Simulation summary

Q: What does PET-MAD-S 1.6 (machine-learned potential) give for tetragonal CaCdPF (space group No. 129)?
A: The bulk modulus is 62 GPa.

Task: estimate the r²SCAN result for CrVO4 (space group Cmmm) (-3% uniaxial strain along [001]).
Answer: density of states within about 0.2 eV of the Fermi level 0.306 states/eV per atom, spin polarisation near the Fermi level 99.96 % and largest spin moment on one atom 2.469 μB
Experimentally, unstrained CrVO4 (Cmcm) has an ordered moment of 2.1 μB (powder, for Cr, 4.2 K, low-resolution neutron diffraction).

Q: What does PET-OMat-S (machine-learned potential) give for MnCd2Zn3O6 (space group P3m1)?
A: The bulk modulus is 106 GPa.

Task: estimate the PBE+U result for tetragonal MnPtF$_4$ (space group No. 140).
Answer: largest spin moment on one atom 4.700 μB

Task: estimate the r²SCAN result for cubic YPdGe (space group No. 216).
Answer: volume 22 Å³/atom

Q: What does GGA-PBE give for trigonal CuZnSSe (space group No. 156)?
A: The volume is 21 Å³/atom.

Task: estimate the HSE06@PBE result for orthorhombic zinc metasilicate (space group No. 72).
Answer: computed smallest direct gap 5.581 eV

Q: What does GGA-PBEsol give for tetragonal iron (space group No. 139) (-3.6% (110) biaxial strain, out-of-plane dimension fixed)?
A: The density of states within about 0.4 eV of the Fermi level is 1.351 states/eV per atom, the largest spin moment on one atom is 0.883 μB, the energy relative to the unstrained cell is 47.38 meV/atom and the mean in-plane stress, positive in tension is -21.75 GPa.
Measurements on unstrained Fe (fcc, Fm-3m) find an ordered moment of 0.7 μB (for Fe, metastable fcc phase).

Task: estimate the r²SCAN result for orthorhombic VWN$_2$ (space group No. 25) (uniaxial [001] strain of -1.6%).
Answer: lattice constant a 2.768 Å, lattice constant b 2.827 Å, lattice constant c 4.776 Å, density 11.68 g/cm³, mean distance to the nearest neighbour 2.109 Å and shortest distance from V to its first shell of neighbours 2.101 Å

Q: What does SevenNet-0 (machine-learned potential) give for Ba3O2Se (space group P-3m1) (remark: without LO-TO splitting)?
A: The highest zone-center phonon frequency is 308 cm-1.

Task: estimate the PET-OMat-S (machine-learned potential) result for orthorhombic LiLaCdAs$_2$ (space group No. 47).
Answer: bulk modulus 54 GPa

Q: What does r²SCAN give for orthorhombic NbPF (space group No. 65)?
A: The density of states within about 0.2 eV of the Fermi level is 0.404 states/eV per atom.

Task: estimate the MACE-MPA-0 (machine-learned potential) result for orthorhombic ReCrO$_4$ (space group No. 71).
Answer: shear modulus (Hill average) 87.20 GPa and Young's modulus (Hill average) 229.5 GPa

Q: What does PET-MAD-S 1.6 (machine-learned potential) give for PbZnSTe (space group P4/mmm) (at 1.5 GPa)?
A: The volume is 25 Å³/atom.

Q: What does r²SCAN give for hexagonal niobium arsenide (space group No. 194)?
A: The density of states within about 0.2 eV of the Fermi level is 0.571 states/eV per atom.

Task: estimate the GGA-PBEsol result for tetragonal HfZn$_2$Ge (space group No. 123).
Answer: computed band gap 0.0 eV

Q: What does PET-MAD-S 1.6 (machine-learned potential) give for orthorhombic BST50 (space group No. 38) (uniaxial [100] strain of -0.5%)?
A: The volume is 12 Å³/atom.

Q: What does GGA-PBE give for cubic VCo$_2$Sn (space group No. 225)?
A: The net magnetic moment is 0.7 μB/atom.
Measurements on it find a saturation moment per atom of 0.3 μB (L2_1).

Q: What does SevenNet-0 (machine-learned potential) give for orthorhombic In$_3$B$_2$AlSb$_6$ (space group No. 21) (remark: doubtful: it relaxed to a cell whose proportions differ from the given one's by over 8%)?
A: The elastic Debye temperature is 153.4 K.

Task: estimate the HSE06@PBE result for BaSrZr2O6 (space group P4/mmm).
Answer: computed band gap 5.1 eV

Task: estimate the r²SCAN result for trigonal SrCuMnF$_6$ (space group No. 163).
Answer: net magnetic moment 0.4 μB/atom

Q: What does GGA-PBEsol give for rhombohedral ScInN$_2$ (space group No. 166) ((0001) in-plane biaxial strain of +2%) (remark: without LO-TO splitting)?
A: The highest zone-center phonon frequency is 556 cm-1.

Q: What does Buckingham (force field) give for anatase (titania) (uniaxial [110] strain of +1%)?
A: The energy relative to the unstrained cell is 0.563 meV/atom and the uniaxial stress, positive in tension is 1.600 GPa.

Q: What does GGA-PBE give for beta-Sn3N4 (space group P63/m) (+0.75% uniaxial strain along [11-20])?
A: The lattice constant c is 3.469 Å, the density is 5.685 g/cm³, the mean distance to the nearest neighbour is 2.053 Å, the shortest distance from N to its first shell of neighbours is 2.050 Å, the longest distance from N to its first shell of neighbours is 2.080 Å and the mean transverse strain is -0.279 %.
In the lab, unstrained Sn3N4 (γ, spinel, Fd-3m) shows a density of 7.42 g/cm³.